Simulation summary

Crystal; Space group; System; Theory; Remark; Result; expt.
HfSnO4; -; sheet; revPBE; -; electron affinity 5.25 eV; -
Hg2Pt; No. 123; +1.5% uniaxial strain along [110]; WC; -; "density of states within about 0.2 eV of the Fermi level 0.339 states/eV per atom; mean Fermi velocity 9.065 10⁵ m/s"; -
SnMgSi2O7; No. 5; -; MACE-MPA-0 (machine-learned potential); without LO-TO splitting; top optical phonon 1111 cm-1; -
silver indium disulfide (AgInS2); No. 166; -; PBE; -; "density 5.853 g/cm³; mean distance to the nearest neighbour 2.704 Å; lattice constant a 3.820 Å; lattice constant c 19.32 Å; mean distance from the In site to its 6 nearest neighbours 2.676 Å"; "a = 3.76, c = 19.364 Å (diffraction); AgInS2 (chalcopyrite, I-42d): density = 5 g/cm³ (X-ray)"